{"formula": "polar orthorhombic (Pca21) ZrO2 with Gd on 6.25% of the cation sites and compensating vacancies on 1.56% of the O sites", "case": "(001) film at 0% biaxial strain, one quasi-random Zr30Gd2O63 cell", "xc": "r2SCAN+rVV10", "remark": "not checked against measurements", "lattice parameter a [Å]": 5.277, "b [Å]": 5.088, "unit-cell parameter c [Å]": 5.126}
{"formula": "perovskite (SrTiO₃)_8 containing 1 substitutional Mg at Sr positions", "case": "stress-free, space group Amm2, pseudocubic axes a ≤ b ≤ c", "xc": "r2SCAN+rVV10", "remark": "not checked against measurements", "lattice parameter a [Å]": 3.845, "lattice constant b [Å]": 3.923, "c-axis length [Å]": 3.923, "volume per formula unit [Å3]": 59.17, "mean angle subtended at a shared anion by adjacent octahedral cations [degrees]": 165.8, "largest cell-angle deviation Δθ_max from 90° [degrees]": 0.8}
{"formula": "Sc-doped wurtzite AlN with Sc on 16.7% of cation sites", "case": "(0001) film, -2% biaxial strain, one Al₄₀Sc₈N₄₈ SQS", "xc": "GGA-PBEsol", "remark": "not checked against measurements", "lattice parameter a [Å]": 3.123, "unit-cell parameter c [Å]": 5.086}
{"formula": "rock salt-type GaN:In (50% of cations)", "case": "stress-free, Ga₂₄In₂₄N₄₈ SQS supercell, one configuration", "xc": "GGA-PBEsol", "remark": "not checked against measurements", "lattice parameter a [Å]": 4.504}
{"formula": "anatase polymorph of TiO₂ with 1 Zn and 2 Sb incorporated substitutionally at Ti sites for every 8 formula units", "case": "lowest-energy config. found, stress σ = 0, s.g. P2, ideal anatase axes a ≤ b", "xc": "GGA-PBEsol", "remark": "not checked against measurements", "lattice parameter a [Å]": 3.819, "lattice constant b [Å]": 3.819, "c-axis length [Å]": 9.853, "volume per formula unit [Å3]": 35.93}
{"formula": "aluminum-doped Hf₀.₅Zr₀.₅O₂ in the polar Pca2_1 phase, Al on 6.25% of cation sites with compensating V_O on 1.56% of O sites", "case": "(001) film, -1% biaxial strain, one Hf₁₅Zr₁₅Al₂O₆₃ SQS", "xc": "r²SCAN", "remark": "not checked against measurements", "lattice parameter a [Å]": 5.208, "b [Å]": 4.980, "unit-cell parameter c [Å]": 5.094}
{"formula": "polar orthorhombic ZrO₂ (space group Pca2_1) with 6.25% of the cations replaced by Ga and 6.25% by Nb", "case": "stress-free, Zr₂₈Ga₂Nb₂O₆₄ SQS supercell, one configuration", "xc": "r2SCAN+rVV10", "remark": "not checked against measurements", "lattice parameter a [Å]": 5.275, "b [Å]": 5.030, "unit-cell parameter c [Å]": 5.064}
{"formula": "perovskite (BaTiO₃)_8 containing 3 substitutional Zr at Ti positions", "case": "stress-free SQS, one configuration, sp. gr. Cm, pseudocubic c ≥ b ≥ a", "xc": "DFT-LDA", "remark": "not checked against measurements", "lattice parameter a [Å]": 4.002, "lattice constant b [Å]": 4.052, "c-axis length [Å]": 4.052, "volume per formula unit [Å3]": 65.72, "mean angle subtended at a shared anion by adjacent octahedral cations [degrees]": 174.1, "largest cell-angle deviation Δθ_max from 90° [degrees]": 0.2}
{"formula": "Ag1 In1 Li2", "sg": "#216", "experiment": "a = 6.58 Å (X-ray powder diffraction)", "xc": "GGA-PBEsol", "lattice parameter a [Å]": 6.484}
{"formula": "barium-doped HfO₂ in the polar Pca2_1 phase, Ba on 3.12% of cation sites with compensating V_O on 1.56% of O sites", "case": "(001) film, +2% biaxial strain, one Hf₃₁BaO₆₃ SQS", "xc": "r²SCAN", "remark": "not checked against measurements", "lattice parameter a [Å]": 5.375, "b [Å]": 5.134, "unit-cell parameter c [Å]": 5.036}
{"formula": "lutetium-doped ZrO₂ in the polar Pca2_1 phase, Lu on 6.25% of cation sites with compensating V_O on 1.56% of O sites", "case": "stress-free, Zr₃₀Lu₂O₆₃ SQS supercell, one configuration", "xc": "r2SCAN+rVV10", "remark": "not checked against measurements", "lattice parameter a [Å]": 5.274, "b [Å]": 5.071, "unit-cell parameter c [Å]": 5.106}
{"formula": "Al₀.₇₅Sc₀.₂₅N:Si with compensating cation vacancies, layered hexagonal with the layers fixed flat, cation-site fractions 12.5% Si and 4.17% vacant", "case": "stress-free, Al₂₈Sc₁₂Si₆N₄₈ SQS supercell, one configuration", "xc": "r2SCAN+rVV10", "remark": "not checked against measurements", "lattice parameter a [Å]": 3.377, "unit-cell parameter c [Å]": 4.256}
{"formula": "rutile-structured TiO₂ with 2 gallium substituted for titanium and 1 missing oxygen atom per 8 formula units", "case": "lowest-energy configuration found, (101) film coherently strained to IrO₂, space group P1, ideal rutile axes", "xc": "GGA-PBEsol", "remark": "not checked against measurements; for one orientation of the dopants", "lattice parameter a [Å]": 4.629, "lattice constant b [Å]": 4.475, "c-axis length [Å]": 2.982, "volume per formula unit [Å3]": 30.86, "largest cell-angle deviation Δθ_max from 90° [degrees]": 1.8}
{"formula": "polar orthorhombic (Pca21) HfO2 with Ce on 6.25% of the cation sites", "case": "(111) film at +3% biaxial strain, one quasi-random Hf30Ce2O64 cell", "xc": "GGA-PBEsol", "remark": "not checked against measurements", "lattice parameter a [Å]": 5.317, "b [Å]": 5.115, "unit-cell parameter c [Å]": 5.119}
{"formula": "Zn/Zr co-substituted wurtzite AlN with cation-site fractions of 4.17% Zn and 4.17% Zr", "case": "stress-free, Al₄₄Zn₂Zr₂N₄₈ SQS supercell, one configuration", "xc": "HSE", "remark": "not checked against measurements", "lattice parameter a [Å]": 3.135, "unit-cell parameter c [Å]": 4.991}
{"formula": "rock salt AlN with Zn on 6.25% of the cation sites and W on 2.08% of the cation sites", "case": "stress-free, one quasi-random Al44Zn3WN48 cell", "xc": "DFT-LDA", "remark": "not checked against measurements", "lattice parameter a [Å]": 4.038}